Calculations on KHS (Cc) with GGA-PBEsol yield a volume per atom of 30.7 Å3/atom.

Calculations on Y4InSe3 (I4/mmm) with HSEsol yield a volume per atom of 24.6 Å3/atom.

Calculations on AgAuIn4 (I422) with PET-OMat-S (machine-learned potential) yield a volume per atom of 23.4 Å3/atom.

With GGA-PBEsol, we obtain for Cs6BiSbTe6 (R3m) a volume per atom of 45.8 Å3/atom.

With LDA, we obtain for BaSrSi (F-43m) a volume per atom of 36.9 Å3/atom.

Calculations on ReB2-type RuB2 (P63/mmc) with r²SCAN yield a volume per atom of 8.9 Å3/atom. In experiments on RuB2 (Pmmn), the volume is 8.97 Å³/atom (diffraction).

Calculations on Lu3Ru2Ni (P4/mmm) with HISS yield a volume per atom of 18.2 Å3/atom.

Calculations on HfMoO4 (I41/amd) with PET-OMat-S (machine-learned potential) yield a volume per atom of 10.7 Å3/atom.

With MACE-MPA-0+D3(BJ) (machine-learned potential), we obtain for Bi6Se2S4Te3 (Cm) a volume per atom of 29.0 Å3/atom.

With r²SCAN, we obtain for AgLaCdF6 (P-6) a volume per atom of 13.6 Å3/atom.

Calculations on FeSbSe (P21/c) with SevenNet-l3i5 (machine-learned potential) yield a volume per atom of 18.3 Å3/atom.

With HSE, we obtain for CmO (Fm-3m) (remark: not the ground state) a volume per atom of 15.3 Å3/atom.